Compound & Symmetry & observed & Theory & Computed least direct gap [eV] \\
\hline
CdI2-type I$_2$Mg & - & - & HSE06 & 4.81 \\
cotunnite-type PbBr2 & Pnma & band gap = 4.1 eV (8 K, two-photon excitation spectroscopy) & r²SCAN+rVV10, corrected for spin-orbit coupling & 3.01 \\